We ran PET-OMAD-S (machine-learned potential) on InAlPAs (P3m1) (-2.4% biaxial strain in the (0001) plane) and found that its mean atomic volume is 23.3 A^3/atom.

We ran DFT (PBE) on ordered Sn0.5Ge0.5Si2N4 (Pm, No. 6) and found that its lattice constant a is 7.889 angstrom, its b is 3.035 angstrom, its cell parameter along the c axis is 8.012 angstrom, its density ρ is 4.130 g/cm³, its mean nearest-neighbor separation is 1.769 angstrom and its interaxial angle β in the conventional cell is 119.4 deg.

When HfTi4C2N3 (Imm2, No. 44) (under biaxial strain of +1% in the (001) plane) is calculated with PET-OMat-S (machine-learned potential), the mean atomic volume is 10.5 A^3/atom.

We ran DFT (PBE) on CdZn2Ga2O6 (R3m, No. 160) and found that its calculated energy gap is 0.32 eV.

We ran PET-OMat-S (machine-learned potential) on TaNbWC3 (P3m1) (-1.5% biaxial strain in the (0001) plane) and found that its strain energy is 7.818 meV atom⁻¹ and its average of the two in-plane principal stresses (tension taken as positive) is -7.702 GPa.

When Pd2Se3S (P21) (-1% biaxial strain in the (001) plane) is calculated with rev-vdW-DF2, the mean atomic volume is 21.0 A^3/atom.

When Fe2Ga2SiO8 (C2/m, No. 12) is calculated with PBE+U, the lattice constant a is 12.60 angstrom, the b is 2.997 angstrom, the cell parameter along the c axis is 9.487 angstrom and the interaxial angle β in the conventional cell is 126.0 deg.

When LiNO3 (R-3c) is calculated with GW (G0W0@PBE), the calculated energy gap is 6.75 eV.

We ran DFT (PBEsol) on Ga6PAs5 (P3m1, No. 156) and found that its hole effective mass (harmonic mean over directions) is 0.092 m_0.

We ran DFT (PBEsol) on PbCaW2S6 (P4/mmm, No. 123) and found that its heat of formation is -0.51 eV atom⁻¹.

We ran HSE06@PBE on a two-dimensional crystal of BiGaS3 and found that its ionisation energy is 6.45 eV.

When MoP (P-6m2, No. 187) (under biaxial strain of +1% in the (0001) plane) is calculated with LAK, the DOS within ~0.2 eV of EF is 0.386 states/eV per atom and the mean Fermi speed is 6.129 10⁵ m/s.

We ran DFT (PBEsol) on L12 PdCo3 and found that its elastic stiffness constant C12 is 174.8 GPa, its elastic stiffness constant C44 is 149.4 GPa, its largest single-site spin moment (m_max) is 1.749 Bohr magnetons, its Poisson's ratio (Hill) is 0.288, its longitudinal sound speed in the polycrystalline material is 5.987 km/s and its shear sound speed (polycrystalline) is 3.267 km/s.

We ran EAM (force field) on CoAl2 (P-3m1, No. 164) (at 4 GPa) (remark: doubtful: it relaxed to a cell whose proportions differ from the given one's by over 8%) and found that its mean atomic volume is 14.0 A^3/atom.

Experimentally, unstrained ZnS (P63mc) has an electron mass of 0.28 m_e (experimental value quoted from Madelung's 1992 compilation). We ran DFT-LDA on hexagonal ZnS (uniaxial strain ∥ [1-100]: -3%) and found that its me* is 0.18 m_0.

When Nb2CN (P4/nmm) (-2.4% uniaxial strain along [001]) is calculated with DFT (r2SCAN), the mean transverse normal strain is 0.431 %.